Calculated properties

Within HSE06 fit to orders, Monte Carlo, VOF (P41212) is found to have a Curie temperature T_C from exchange parameters fitted to HSE06 energies of magnetic configurations of 93 K.

Within r2SCAN+U, CuMn2O3 (C2/m, #12) is found to have a mass density of 5.27 g/cm³, a decomposition energy ΔE_d (compound minus competing phases) of 63 meV atom⁻¹ and a density of states at the Fermi level of 0.08 per eV per atom.

The (10-10) surface of WAlCN (P63mc) was studied in r²SCAN, where its surface energy equals 2.86 J m-2.

Cd4Zn11Co2SnS18 (P3m1, #156) was studied in r²SCAN, where its magnetic moment equals 0.00 μB per atom.

Ca3Fe2B4C4P2 (Ccce, #68) was studied in r²SCAN, where its mass density equals 3.42 g/cm³, its energy of cohesion equals 5.72 eV/atom and its density of states at the Fermi level equals 0.036 per eV per atom.

Within r2SCAN+rVV10, CuAl2SiTe6 (I-4, #82) is found to have a mass density of 5.11 g/cm³, a decomposition energy ΔE_d (compound minus competing phases) of 47 meV atom⁻¹ and an energy of cohesion of 3.42 eV/atom.

InTiF4 (Pnna, #52) was studied in r2SCAN+U, where its magnetic moment equals 0.00 μB per atom.

Within r²SCAN, Ag2HfTiO5 (P-1, #2) is found to have a ΔE_f of -2.40 eV/atom.

SrGa2GeN4 (P3_1, #144) was studied in r²SCAN, where its mass density equals 5.78 g/cm³, its decomposition energy ΔE_d (compound minus competing phases) equals 128 meV atom⁻¹ and its energy of cohesion equals 4.38 eV/atom.

Within r2SCAN+rVV10, Ta7BiP (Pmmm) is found to have a mass density of 15.77 g/cm³, a decomposition energy ΔE_d (compound minus competing phases) of 286 meV atom⁻¹, an energy of cohesion of 7.18 eV/atom and a density of states at the Fermi level of 0.42 per eV per atom.

TaMoFe4 (P6_3mc, #186) was studied in r²SCAN, where its average volume per atom equals 13.3 A^3/atom.

Within r²SCAN, Mg2Ga2O5 (C2/m, #12) is found to have a mass density of 5.00 g/cm³, a decomposition energy ΔE_d (compound minus competing phases) of 50 meV atom⁻¹ and an energy of cohesion of 5.06 eV/atom.

Within HSE, CuO2 (C2/c, #15) is found to have a HSE06-calculated average altermagnetic (AM) splitting of opposite-spin bands of 0.261 eV.

Within PET-MAD, by classical dynamics, TiVSi4 (P6_422, #181) (temperature: 1600) is found to have an average coefficient of linear thermal expansion between 300 K and 1600 K from MD simulations using a universal machine-learning potential of 13.8 ppm/°C.

RuO3 (P2_12_12, #18) was studied in r2SCAN+rVV10, where its magnetic moment equals 0.00 μB per atom.

LiMgSc5V2N8 (R3m, #160) was studied in r²SCAN, where its modulus of elasticity in shear equals 117 GPa and its Young modulus equals 292 GPa.

ThNi2Pt3 (P6/mmm, #191) was studied in r²SCAN, where its average volume per atom equals 16.5 A^3/atom.

Within r²SCAN, rocksalt RbI (Fm-3m, #225) is found to have a magnetic moment of 0.00 μB per atom.

FeCrO3 (C2/m) (transition: Néel) was studied in HSE06 fit to orders, where its Curie-Weiss temperature from HSE06 energy mapping equals -875 K.

Within r2SCAN+rVV10, La2Yb2Te5 (Pnma, #62) (remark: the magnetic order is undecided) is found to have a magnetic moment of 0.01 μB per atom.

Within r²SCAN, MnZrGeN3 (P63mc) is found to have an average volume per atom of 12.1 A^3/atom.

VN (I4/mmm) was studied in r²SCAN, where its mass density equals 6.04 g/cm³, its decomposition energy ΔE_d (compound minus competing phases) equals 132 meV atom⁻¹, its energy of cohesion equals 5.95 eV/atom and its density of states at the Fermi level equals 0.68 per eV per atom. Experimentally, VN (cubic, Fm-3m) has a density of 6.11 g/cm³. Experimentally, VN (rock-salt, Fm-3m) has a cohesive energy of 6.25 eV per atom.

Within HSE, Mo5O12 (Pbcn, #60) is found to have a maximum local magnetic moment of 1.50 Bohr magnetons and a μ_0M_s of 0.00 T.

NaGaH4 (P2_1/c, #14) was studied in r2SCANh, where its average volume per atom equals 10.1 A^3/atom. In experiments on NaGaH4 (Cmcm), the volume is 13.32 Å³/atom (diffraction).

MnFe3B4 (Pm, #6) was studied in r²SCAN, where its modulus of elasticity in shear equals 169 GPa and its Young modulus equals 403 GPa.

NbMnBe2 (R-3m, #166) was studied in GGA-PBEsol, where its modulus of elasticity in shear equals 72 GPa and its Young modulus equals 189 GPa.

Within r²SCAN, TaMo2C2 (Pnma, #62) is found to have a ΔE_f of -0.33 eV/atom.

NiGe2O5 (P2_1/c, #14) was studied in r2SCAN+U, where its maximum local magnetic moment equals 1.68 Bohr magnetons, its μ_0M_s equals 0.00 T and its magnetic energy difference ΔE = E_other − E_FM (lowest-energy other order) equals -1 meV per magnetic atom.

Within r²SCAN, TaMnAl (Cmcm) is found to have a magnetic polarization (J = μ_0M) from r2SCAN of 0.00 T.

Within r²SCAN, CaYPt2 (Cmcm, #63) is found to have a theoretical VBM–CBM gap of 0.00 eV.

Within r²SCAN, Nb2FeB2 (P4/mbm, #127) is found to have a magnetic moment of 0.00 μB per atom.

Mn4Ni3Cu8Au (P4/mmm, #123) was studied in r²SCAN, where its average volume per atom equals 12.3 A^3/atom.